compound  space group  system  theory  remark  calculated electronic band gap [eV]  lab value
monoclinic Ag₃Pt₄Mn₂Fe₃  P2/m, No. 10  -  HSE06 hybrid DFT  -  0.0  -
tetragonal InPd₆V  P4/mmm, No. 123  at 5 GPa  WC  -  0.0  -
tetragonal ordered Zr₀.₅Ti₀.₅O₂  I4̄m2, No. 119  -  HSE06 hybrid DFT  -  3.8  Zr0.5Ti0.5O2 (alloy, Pbcn): band gap = 3.65 eV (diffuse reflectance at room temperature)
tetragonal ZnBaSb₂  P4/nmm, No. 129  +1.6% biaxial strain parallel to (001)  HSE12s  -  0.0  -
monoclinic V₃Si₄Ge₂  C2, No. 5  -  rSCAN  -  0.0  -
high tridymite (SiO₂)  -  +2.25% [112̄0]/[0001] shear strain  HSE06 hybrid DFT  -  7.2  unstrained SiO2 (phase not stated): band gap = 9.0 eV (300 K)
cubic Si₃N₄  -  [110] axis strained uniaxially by +1.6%  HSE06 hybrid DFT  -  4.5  unstrained Si3N4 (γ, spinel, Fd-3m): band gap = 5.05 eV (direct)
Hf4Fe3Co  P4/mmm  -  HSE12s  -  0.0  -
CaRuO4  I41/a  -  HSE06 hybrid DFT  not the ground state  1.7  -
orthorhombic Al₂SnCo  Cmcm, No. 63  at the lattice parameters of CoGaAl₂  HSE03  -  0.0  -
Mg2CdY3Cu3  Amm2  -0.75% biaxial strain in the (001) plane  HISS  -  0.0  -
pyrochlore Lu2V2O7  Fd-3m  spins ferromagnetic  vdW-DF  -  0.0  -
tetragonal Ni₁₂Fe₃Mn  P4/mmm, No. 123  +1% strain along the [110] axis, no transverse cell relaxation  HSE06 hybrid DFT  -  0.0  -
orthorhombic MoMg₂O₅  Cmcm, No. 63  at 5 GPa  GLLB-SC  -  3.3  -
A15 SnNb₃  -  +2.4% strain along the [001] axis, no transverse cell relaxation  HSE06 hybrid DFT  -  0.0  unstrained SnNb3 (A15, Pm-3n): band gap = 0 eV (a metal, no gap)
tetragonal TaZnAgO₄  I4̄, No. 82  -  DFT (PBEsol)  -  1.7  -